Crystal, Symmetry, System, measured, Functional, Remark, Result
monoclinic lanthanum metaborate, "Cc, No. 9", -, -, "r2SCAN with the gap of HSE06, with independent particles", -, max. principal optical refractive index extrapolated to zero photon energy 1.80; effective single-oscillator energy 13.2 eV
tetragonal AlIn₃Cu₂, "P4/mmm, No. 123", -, -, r²SCAN, -, D_calc 7.36 g/cm3; energy relative to competing phases 107 meV atom⁻¹; energy of cohesion 3.11 eV atom⁻¹; total DOS at the Fermi energy 0.30 per eV per atom
trigonal In₄CaSrSb₂As₂, "P-3m1, No. 164", -, -, HSE06+D3, -, E_f -0.6 eV atom⁻¹
tetragonal lithium metaborate, -, -, "LiBO2 (monoclinic, P21/c): formation enthalpy = -1018 kJ/mol", r²SCAN, -, E_f -2.6 eV atom⁻¹
hexagonal Tc₃MoSc₂, "P6₃/mmc, No. 194", -, -, r²SCAN, -, E_f -0.3 eV atom⁻¹
monoclinic Hf₂BiLaO₇, "Cc, No. 9", element: O, -, "GIPAW in r2SCAN-L, on the structure from r2SCAN", -, average ¹⁷O chemical shift 342 ppm; greatest oxygen-17 NMR shielding span 295 ppm
Sc5CN4, I4/m, -, -, r²SCAN, -, incompressibility 201 GPa
AlB2-type manganese diboride, -, -, volume = 7.93 Å³/atom (diffraction), r²SCAN, -, atomic volume 8 Å3/atom
orthorhombic magnesium tin nitride, -, -, -, r²SCAN, -, incompressibility 133 GPa
rhombohedral Pt₂B, "R-3m, No. 166", -, -, rev-vdW-DF2, -, net spin moment 0.0 μB per atom
CaCu3O4, Pm-3n, -, -, r2SCAN+U, -, shear modulus μ 70 GPa; E 184 GPa
rhombohedral InCdTeI, "R3m, No. 160", -, -, HSE06, -, calculated minimum direct band gap 1.88 eV; calculated band gap including spin-orbit coupling 1.66 eV
trigonal In₃ScS₆(20-21) surface, "P-31c, No. 163", -, -, r²SCAN, -, surface energy σ 0.3 J/m2
rhombohedral NiYSb, "R3m, No. 160", temperature: 300, "NiYSb (F-43m): thermal conductivity = 2.3 W/(m K) (300 K, lattice part)", "Boltzmann equation in PET-MAD, on a structure that the potential relaxed and DFT didn't", -, "fractional contribution of the wave-like channel to κ_ph at room temperature from the BTE using a machine-learning potential (MLP) 6.43 %; relative weight of the four-phonon channel in the scattering of phonons that carry heat, from MLIP-based Boltzmann transport at room temperature 8.4 %; phonon MFP at 50% of cumulative κ_L at room temperature from the Boltzmann transport equation with an MLIP 16.2 nm; aa component of the lattice thermal conductivity tensor at room temperature (phonon Boltzmann equation, ML interatomic potential) 3.61 W/mK; b-axis lattice thermal conductivity at room temperature (machine-learned interatomic potential, phonon BTE) 3.61 W/mK; lattice thermal conductivity κ_L in the c direction at room temperature from the phonon BTE with a machine learning interatomic potential 3.42 W/mK"
hexagonal NiLaAsO₆, "P-6c2, No. 188", -, -, r²SCAN, -, incompressibility 167 GPa
tetragonal RuLa₃ON₄, "P4/mbm, No. 127", -, -, r2SCAN+rVV10, the magnetic order is undecided, maximum local magnetic moment 0.42 μB; net magnetization 0.00 T; abs(P(E_F)) 0.00 %; energy advantage of parallel spin alignment over the best alternative arrangement -2 meV per magnetic atom